* Ta2NbCN2 (Amm2), (010) surface, 13.8 Å film: PBEsol (remark: doubtful: it includes the strain energy of another functional's geometry) surface energy per unit area 3.55 J/m^2
* TiRhCu2Al8 (P422): PBEsol a-axis lattice constant 6.129 Å, c-axis lattice parameter 4.948 Å
* CsCl-type LiAg (Pm-3m): PW91 average DOS within approximately ±0.2 eV of the Fermi level 0.286 states/eV per atom, mean Fermi speed 10.31 10⁵ m/s
* Pd, (110)-oriented film, about 8 Å thick, with Pt for the outermost Pd: optB88-vdW average DOS within approximately ±0.2 eV of the Fermi level 2.333 states/eV per atom
* GaAlSb2 (R3m): PBE+D3(BJ) (remark: doubtful: it includes the strain energy of another functional's geometry) E_form -0.09 eV/atom
* SnSb2Te4, Bi at the Sb position (BiSb) in a sheet, 1 in 8: r2SCAN a-axis lattice constant 4.356 Å, thickness between the outermost atoms 11.11 Å, average nearest-neighbor distance at the 6-coordinate dopant site 3.158 Å, areal strain based on area per atom 0.517 %
* Au4Cu (001) (C2/m), 5.8 Å film: PBE E_vac − E_F 5.07 eV
* ordered Mg0.5Zn0.5O (R-3m): PBE+D3 (remark: doubtful: it includes the strain energy of another functional's geometry) E_form -2.04 eV/atom
* In6Te3Se2S, ultrathin sheet: PBE (remark: doubtful: it includes the strain energy of another functional's geometry) ΔE_mix vs. isostructural 2D In2TeSe and 2D In2TeS -1.216 meV/atom
* D022 VAl3 (I4/mmm), (100) surface, 5.7 Å film: PBEsol average DOS within approximately ±0.2 eV of the Fermi level 0.703 states/eV per atom, spin polarization ratio near the Fermi energy -15.53 %, largest on-site spin moment 0.680 μ_B
* ordered GaTe0.5Se0.5 (P6_3mc), neutral Ga-on-Te antisite (GaTe), 32-atom cell, from the pure elements: PBE+D3(BJ) (remark: doubtful) energy of formation 2.04 eV
* Bi2Se3 (010) (Pnma), 4.1 Å film: PBEsol surface energy per unit area 0.27 J/m^2
* RuNiSi2 (001) (P2_1), 9.1 Å film: PBEsol average nearest-neighbor distance 2.357 Å, height difference between the highest and lowest nuclei in the film 7.551 Å, minimum distance between any two atoms 2.336 Å
* ZnSiN2 (11-20) (R-3m), 5.6 Å film: PBE computed minimum direct band gap 1.097 eV
* MnP-type PdSi (Pnma): PBEsol volume 14.5 Å³/atom [experimental value: volume = 14.51 Å³/atom (diffraction)]
* ordered GaP0.2As0.8 (R3m): MACE-MPA-0 (machine-learned potential) lowest zone-center optical phonon frequency (negative if imaginary) 44.68 cm⁻¹
* potarite (PdHg) (P4/mmm): SCAN average DOS within approximately ±0.4 eV of the Fermi level 0.287 states/eV per atom
* umangite (Cu3Se2), (100) facet, 12.5 Å film: r2SCAN (remark: doubtful: it includes the strain energy of another functional's geometry) surface energy per unit area 1.09 J/m^2
* B2 FeRh (110) (Pm-3m), 10.5 Å film: RPBE (remark: doubtful: it includes the strain energy of another functional's geometry) surface energy per unit area 1.79 J/m^2
* In2GaSb3 (P3m1): SevenNet-0 (machine-learned potential) bulk modulus 37 GPa
* ordered Mg0.125Zn0.875O (Pm), Cu at the Zn position (CuZn) (site 7 of 7), 14.3% Cu: PBE total spin magnetic moment of the cell 1 μ_B, largest on-site spin moment 0.581 μ_B
* L-SbOF, neutral vacant F site (VF), 24-atom cell: PBE+D3(BJ) average outward displacement of the defect's nearest neighbors -0.366 Å, maximum atomic displacement in the host lattice 0.369 Å
* TiNbRu2 (Fm-3m), neutral vacant Nb site (VNb), 32-atom cell: PBEsol average DOS within approximately ±0.4 eV of the Fermi level 0.610 states/eV per atom
* ordered Ga0.25Al0.75N (C222), under -2.4% of biaxial strain in the (110) plane ({100} on the underlying cubic axes): LDA computed widest band gap in the vicinity of the Fermi level 3.063 eV, computed energy gap between occupied and unoccupied states 3.063 eV [experimental value: Ga0.25Al0.75N (alloy, wurtzite, P63mc): band gap = 5.25 eV (film, 300 K, deep-UV photoluminescence)]
* CaGa2C2 (110) (P2/m), 7.7 Å film: PBE average nearest-neighbor distance 2.074 Å, height difference between the highest and lowest nuclei in the film 5.053 Å, minimum distance between any two atoms 1.918 Å
* Sr3Ir2O7 (Ccce), neutral vacant O site (VO) (site 1 of 3), 48-atom cell, from the pure elements: PBEsol energy of formation 3.84 eV
* In3P2As (100) (Imm2), 4.2 Å film: r2SCAN+D4 CBM depth below vacuum 3.50 eV
* β-NiMn (110), 4.1 Å film: MEAM (force field) surface energy per unit area 1.33 J/m^2
* C2Si (P3m1), (11-20) surface, 5.9 Å film: HSE03 computed minimum direct band gap 0.953 eV
* Hf2RuNi (110) (P4/mmm), 9.1 Å film: PBE E_vac − E_F 4.16 eV
* MnSn2 (I4/mcm), (101) surface, 10.3 Å film: r2SCAN E_vac − E_F 4.33 eV
* cubic KBH4 (F-43m): PBE (remark: doubtful) volume 12.3 Å³/atom [experimental value: KBH4 (P42/nmc): volume = 12.01 Å³/atom (diffraction)]